PET-MAD-S 1.6 (machine-learned potential) predicts that cubic perovskite RbMgF3 (Pm-3m) has a longitudinal wave velocity of the polycrystalline aggregate of 5.777 km s⁻¹, a polycrystalline shear wave velocity of 3.474 km s⁻¹ and a θD from elastic constants of 482.2 K.
DFT (r2SCAN) predicts that PdSe (P6_3/mmc) has a density of states within about 0.2 eV of the Fermi energy of 0.444 states/eV per atom and a ⟨vF⟩ of 4.627 10⁵ m/s.
DFT (r2SCAN) gives H2HgLi (P4/mmm) (under 10 GPa pressure) a density of states within about 0.2 eV of the Fermi energy of 0.122 states/eV per atom.
DFT (LDA) gives LaO3Y (P3m1) an enthalpy of formation of -3.86 eV per atom.
DFT (PBE) gives CdNi3O4 (Pm-3m) a density of states within about 0.2 eV of the Fermi energy of 0.363 states/eV per atom, a near-EF spin polarization of -31.68 % and a largest local spin magnetic moment μ_spin of 1.574 μB.
GW (G0W0 from PBE) predicts that BrNa2PTl2 (P4mm) (with the lattice vectors of Cs2Na2PBr) has a calculated minimum direct band gap of 0.911 eV.
DFT (PBEsol) gives O6Si2Ti (C222) (remark: doubtful) an electron effective mass of 3.16 m_e.
PW91 predicts that ordered Ti0.5Hf0.5C (P6_3mc) has a calculated energy gap of 0.54 eV.
optB86b-vdW gives Co3Fe (Pmm2) a density of states within about 0.2 eV of the Fermi energy of 1.144 states/eV per atom, a ⟨vF⟩ of 2.141 10⁵ m/s, a near-EF spin polarization of -65.80 % and a largest local spin magnetic moment μ_spin of 2.447 μB.
DFT (PBEsol) gives K4ZnAs2 (R-3m) (remark: doubtful) an orientationally averaged effective hole mass (harmonic average) of 2.111 m_e.
RPBE+U gives Ca3O4V (Pm-3m) a magnetization M of 0.00 μB per atom.
r²SCAN+rVV10 gives zinc-blende CZr an arithmetic mean of the Voigt and Reuss shear moduli of 40.21 GPa, a Hill-averaged Young's modulus of 111.0 GPa, an elastic modulus C11 of 184.0 GPa, an elastic modulus C12 of 139.3 GPa and an elastic modulus C44 of 59.55 GPa. When CZr (Fm-3m) is measured, the shear modulus is 162 GPa. When CZr (cubic, Fm-3m) is measured, the Young's modulus is 390 GPa (300 to 700 K).